First-principles data

DFT (PBEsol) gives SrS2 in I4/mcm (P = 3 GPa) (remark: without LO-TO splitting) a maximum zone-center phonon frequency (no LO-TO splitting) of 490 cm-1. As measured, SrS2 (C2/c) has a highest zone-centre phonon of 474 cm⁻¹ (nanostructure, Raman).
PET-OMat-S (machine-learned potential) gives Ag2SbAlSe4 in I-4 (remark: without LO-TO splitting) a maximum zone-center phonon frequency (no LO-TO splitting) of 313 cm-1.
CHGNet 0.3.0 (machine-learned potential) gives PbSnTe2 in R3m (remark: without LO-TO splitting) a maximum zone-center phonon frequency (no LO-TO splitting) of 90 cm-1. Experimentally, Pb0.5Sn0.5Te (alloy, cubic rocksalt, Fm-3m) has a highest zone-centre phonon of 29.04 cm⁻¹ (5 K, inelastic neutron scattering).
DFT (r2SCAN) gives ordered BeSe0.25Te0.75 in P-4m2 (remark: without LO-TO splitting) a maximum zone-center phonon frequency (no LO-TO splitting) of 552 cm-1.
hybrid DFT (HSE06) predicts that ZrMnCoGe in F-43m (+3% biaxial strain in the (001) plane) (remark: without LO-TO splitting) has a maximum zone-center phonon frequency (no LO-TO splitting) of 278 cm-1.
GFN1-xTB (tight binding) gives ordered GaP0.4As0.6 in C2 (in the unit cell of In5P2As3) (remark: without LO-TO splitting) a maximum zone-center phonon frequency (no LO-TO splitting) of 244 cm-1.
DFT (r2SCAN) gives MgAg2Cu in I4/mmm (-2.4% biaxial strain in the (110) plane) (remark: without LO-TO splitting) a maximum zone-center phonon frequency (no LO-TO splitting) of 274 cm-1.
SevenNet-0 (machine-learned potential) predicts that YV2Sn2 in I4/mmm (in the unit cell of YV2Ge2) (remark: without LO-TO splitting) has a maximum zone-center phonon frequency (no LO-TO splitting) of 366 cm-1.
SevenNet-l3i5 (machine-learned potential) predicts that Ta2HfW5 in P-4m2 (remark: without LO-TO splitting) has a maximum zone-center phonon frequency (no LO-TO splitting) of 187 cm-1.
GFN1-xTB (tight binding) gives ordered Al0.8Ga0.2As in Imm2 (remark: without LO-TO splitting) a maximum zone-center phonon frequency (no LO-TO splitting) of 352 cm-1.
DFT (PBEsol) predicts that ScRh2NiB in P4/mmm (-3% biaxial strain in the (110) plane) (remark: without LO-TO splitting) has a maximum zone-center phonon frequency (no LO-TO splitting) of 742 cm-1.
N12 predicts that Li2Pd3Zn in P4/mmm (remark: without LO-TO splitting) has a maximum zone-center phonon frequency (no LO-TO splitting) of 452 cm-1.